{"compound": "rocksalt zirconium nitride", "space_group": "Fm-3m, cubic", "system": "under biaxial strain of -3% in the (111) plane", "method": "r²SCAN+D3(BJ)", "V/N [Å³/atom]": 11.5, "experiment": "unstrained ZrN (Fm-3m): volume = 11.99 Å³/atom (diffraction)"}
{"compound": "Sc4Se3SCl4", "space_group": "Fmm2, orthorhombic", "system": "under biaxial strain of -1% in the (001) plane", "method": "LDA", "V/N [Å³/atom]": 22.3}